First-principles data

Crystal, Symmetry, System, experiment, Method, Remark, Result
tetragonal nickel monoxide, No. 131, -, "NiO (R-3m): highest zone-centre phonon = 398.6 cm⁻¹ (295 K, infrared reflectivity)", PET-OMat-S (machine-learned potential), without LO-TO splitting, maximum zone-center phonon frequency (no LO-TO splitting) 659 cm^-1
cubic tetranickel nitride, No. 221, -, -, MACE-MPA-0 (machine-learned potential), -, mean atomic volume 10.0 Å³ per atom
trigonal stannic oxide, No. 152, -, SnO2 (P42/mnm): band gap = 3.6 eV (bulk), HSEsol, -, theoretical Eg^dir 3.018 eV
rhombohedral La2Zn17, No. 166, +2.25% uniaxial deformation along [1-100], unstrained La2Zn17 (R-3m): volume = 16.89 Å³/atom (diffraction), DFT (PBE), -, mean atomic volume 17.1 Å³ per atom
D022 TaNi3, I4/mmm, at 6 GPa, "TaNi3 (I4/mmm) at ambient pressure: a = 3.627, c = 7.455 Å (diffraction)", DFT (PBEsol), -, lattice parameter along the a axis 3.565 angstrom; lattice parameter c 7.342 angstrom; crystallographic density Dx 12.71 g/cm3; mean NN distance 2.521 angstrom; mean bond length between the Ta site and its 12 nearest neighbours 2.546 angstrom
nantokite (cuprous chloride), -, -1% uniaxial deformation along [001], "unstrained CuCl (zincblende, F-43m): band gap = 3.42 eV (4 K, exciton absorption series)", DFT-LDA, -, theoretical Eg^dir 0.516 eV
spinel copper(II) aluminate, -, with the lattice vectors of CuGa2O4, -, DFT-LDA, -, net magnetization 0.14 Bohr magnetons per atom
tetragonal Sr2InSbO6, No. 123, -, -, PBE+D3(BJ), -, polycrystalline shear modulus in the Voigt-Reuss-Hill approximation 55.98 GPa; Young's modulus E in the Hill approximation 146.1 GPa; elastic constant C11 265.1 GPa; elastic constant C12 65.41 GPa; elastic constant C13 56.84 GPa; elastic constant C33 239.3 GPa